Simulation summary

1. Zr₃HfSi₈ (Amm2), on the lattice of HfTi3Si8: optB88-vdW density of states within about 0.4 eV of the Fermi level 0.215 states/eV per atom
2. Sn₂SiGeO₈ (Pmmm), +1% biaxial strain in the (001) plane: HSE06@PBE theoretical band gap 2.72 eV
3. ZnMgO₂ (P4̄m2), +5.4% shear strain between [110] and [001]: PBEsol theoretical smallest direct gap 1.588 eV; vs experiment: ZnMgO2 (alloy, P63mc): band gap 4.5 eV (film)
4. HfBaO₂S (P4/mmm): PBEsol volume 17.9 Å³ per atom
5. ZrHfGe₂O₈ (I4̄), +2% biaxial strain in the (001) plane: HSE06@PBE theoretical smallest direct gap 5.663 eV
6. CCOC (I4/mmm), +1% biaxial strain in the (001) plane: LDA density of states within about 0.2 eV of the Fermi level 0.126 states/eV per atom, energy relative to the unstrained cell 1.950 meV/atom
7. TlLuSe₂ (R3̄m): HSE03 theoretical band gap 1.25 eV
8. CuAu-ordered GaInSb₂: PBEsol bulk modulus 47 GPa
9. MnP-type platinum monosilicide, +0.8% uniaxial strain along [001]: PET-OMAD-S (machine-learned potential) volume 14.9 Å³ per atom; vs experiment: unstrained PtSi (Pnma): volume 14.79 Å³/atom (diffraction)
10. TaScH₂ (Pmmm), +1.5% biaxial strain in the (001) plane: PET-OMat-S (machine-learned potential) volume 11.6 Å³ per atom
11. TiTaRuCo (P4mm): PET-OMat-S (machine-learned potential) volume 14.7 Å³ per atom
12. BiCuCoAg (P3m1): PBEsol volume 17.5 Å³ per atom
13. iridium(IV) oxide (P4₂/mnm), -2.4% uniaxial strain along [100]: LAK density of states within about 0.2 eV of the Fermi level 0.506 states/eV per atom
14. caesium silver indium chloride (Fm3̄m), on the lattice of Cs2AgInBr6: r²SCAN theoretical band gap 1.90 eV
15. Fe₂ScNaO₄ (P4/mmm): PET-OMat-S (machine-learned potential) lowest optical phonon at the zone centre (negative if imaginary) -168.1 cm⁻¹
16. InGa2Bi3 (P3m1), +0.75% biaxial strain in the (10-10) plane: PET-OMAD-S (machine-learned potential) energy relative to the unstrained cell 0.649 meV/atom, mean in-plane stress, positive in tension 0.438 GPa